Calculations on a (001)-oriented FeSi-type osmium monosilicide surface (4.7 Å thick film) with PW91 yield a work function φ of 5.07 eV.

Calculations on the (100) surface of orthorhombic ZnSiN2 (Pna21) (7.9 Å film) with HSE06@PBE yield a calculated minimum direct band gap of 3.457 eV.

With GGA-PBEsol, we obtain for Mg6SiSn2 (Immm) (remark: doubtful: it includes the strain energy of another functional's geometry) a heat of formation of -0.18 eV per atom.

With GGA-PBEsol, we obtain for tin substituting for phosphorus (site 2 of 3) in InGa5P3As3 (Pm) (on 1 of 6 sublattice sites) a substitutional energy of 1.65 eV.

Calculations on a neutral tungsten vacancy (site 1 of 2) in TaW2Mo2N5 (P3m1) (vs. pure elements, 40 atoms/cell) with PET-OMat-S (machine-learned potential) yield a defect formation enthalpy ΔHf of -1.25 eV.

In experiments on the (110) surface of GaP (F-43m), the ionisation energy is 6.01 eV ((110) face). With GGA-PBEsol, we obtain for a (110)-oriented zinc-blende gallium phosphide surface (F-43m) (3.8 Å thick film) a VBM depth below vacuum of 5.59 eV.

With GGA-PBEsol, we obtain for a (11-20)-oriented NbVN2 surface (P-6m2) (4.3 Å thick film) a calculated band gap of 0.00 eV.

In the lab, Sn (I41/amd) shows a mean surface energy of 0.685 J/m² (at the melting point). Calculations on the (001) surface of beta-Sn (I41/amd) (6.3 Å film) with LDA (VWN) (remark: doubtful: it includes the strain energy of another functional's geometry) yield an E_surf of 0.44 J/m2.